DFT results

| formula | symmetry | functional | remark | result | expt. |
|---|---|---|---|---|---|
| Ba2PbTi3O9 | No. 123 | LDA | doubtful | me* 0.62 m₀ | - |
| Ruddlesden-Popper Ba3Zr2S7 | No. 139 | GGA-PBEsol | - | calculated VBM–CBM gap 0.36 eV | Ba3Zr2S7 (P42/mnm): band gap 1.28 eV (single crystal, 295 K, photoluminescence peak) |